First-principles data

According to SOGGA, hexagonal NiTiGe [P6̄2m] has a density of states within about 0.2 eV of the Fermi level of 0.657 states/eV per atom.
At the r2SCAN level, rock-salt tantalum monocarbide [Fm3̄m] (+1.5% shear deformation between [001] and [110]) shows a density of states within about 0.2 eV of the Fermi level of 0.301 states/eV per atom, a mean Fermi velocity of 9.881 10⁵ m/s, a Drude plasma energy (mean over directions) of 8.464 eV, a resistivity times mean free path, ρλ (mean over directions) of 6.952 10⁻¹⁶ Ω m², an energy relative to the unstrained cell of 1.546 meV/atom and a shear stress of 3.012 GPa. Experimentally, unstrained TaC (Fm-3m) has a plasma energy of 7.9 eV (fit to optical phase data).
According to HSE06, Cu3BiSe4 [P-43m] has a density of states within about 0.2 eV of the Fermi level of 0.298 states/eV per atom.
At the LDA level, NbRhAg2 [P4/mmm] (on the lattice of NbRhCo2) shows a density of states within about 0.2 eV of the Fermi level of 0.978 states/eV per atom, a mean Fermi velocity of 3.312 10⁵ m/s, an elastic constant C11 of 696.6 GPa, an elastic constant C12 of 401.5 GPa, an elastic constant C13 of 553.5 GPa and an elastic constant C33 of 638.1 GPa.
At the revTPSS level, Ni3Pb [Pm-3m] (on the lattice of Pt3Pb) shows a density of states within about 0.2 eV of the Fermi level of 0.856 states/eV per atom, a mean Fermi velocity of 1.160 10⁵ m/s, a spin polarisation near the Fermi level of -24.27 % and a largest spin moment on one atom of 0.058 μB.
At the HSE06 level, tetragonal Al₃Co [P4/mmm] shows a density of states within about 0.2 eV of the Fermi level of 0.305 states/eV per atom, a mean Fermi velocity of 7.896 10⁵ m/s, an elastic constant C11 of 277.3 GPa, an elastic constant C12 of 55.47 GPa, an elastic constant C13 of 48.55 GPa and an elastic constant C33 of 172.8 GPa.
At the LDA level, tetragonal dimanganese boride [I4/mcm] shows a density of states within about 0.2 eV of the Fermi level of 0.790 states/eV per atom.
At the HSE06 level, fcc Ir [Fm-3m] (-2.25% uniaxial strain along [111]) shows a density of states within about 0.2 eV of the Fermi level of 0.707 states/eV per atom and a mean Fermi velocity of 9.660 10⁵ m/s.
At the LDA level, LiAgCu [P3m1] (on the lattice of PdAgCu) shows a density of states within about 0.2 eV of the Fermi level of 0.281 states/eV per atom and a mean Fermi velocity of 10.26 10⁵ m/s.
According to r²SCAN+SOC, Hf2Ta3N4 [P-3m1] has a density of states within about 0.2 eV of the Fermi level of 0.323 states/eV per atom.
According to LDA, monoclinic KSeS₇ [Cm] has a density of states within about 0.2 eV of the Fermi level of 0.258 states/eV per atom.
According to LDA, Ti2GeSi3 [Pmm2] has a density of states within about 0.2 eV of the Fermi level of 0.479 states/eV per atom.
At the optB88-vdW level, NbWSe3Te [P3m1] shows a density of states within about 0.2 eV of the Fermi level of 0.616 states/eV per atom.
At the HSE06 level, trigonal ordered In₀.₅Ga₀.₅Sb₀.₇₅As₀.₂₅ [P3m1] shows a density of states within about 0.2 eV of the Fermi level of 0.038 states/eV per atom.
At the LDA level, Sc3NiCu2 [P4/mmm] shows a density of states within about 0.2 eV of the Fermi level of 0.760 states/eV per atom.
At the r2SCAN level, orthorhombic Al₂CoY [Cmcm] shows a density of states within about 0.2 eV of the Fermi level of 0.720 states/eV per atom.